Calculated properties

1. GaNbTi2 (Cmcm): r²SCAN bulk modulus 139 GPa
2. MoNiP2 (P63/mmc): r²SCAN bulk modulus 200 GPa
3. tetragonal InTlSe2 (I4/mcm): r²SCAN bulk modulus 28 GPa
4. In5P3S3 (Pmm2): r²SCAN+rVV10 bulk modulus 43 GPa
5. SnHf3O8 (P2): r²SCAN bulk modulus 191 GPa
6. Ti4HfN4 (C2/m): r²SCAN bulk modulus 233 GPa
7. NaH3Se2O6 (P21/c): r²SCAN+rVV10 bulk modulus 27 GPa
8. zircon (ZrSiO4): r²SCAN bulk modulus 226 GPa; vs lab value: bulk modulus 227.9 GPa (zircon, single crystal, 298 K, adiabatic, nonmetamict)
9. MnHfGe (P-62m): r²SCAN bulk modulus 125 GPa
10. perovskite AlTi3C: r²SCAN bulk modulus 163 GPa; vs lab value: bulk modulus 140.4 GPa (powder)
11. Sc2BaTe4 (Pnma): r²SCAN bulk modulus 46 GPa
12. Al5CuZr2 (Pbam): r²SCAN bulk modulus 116 GPa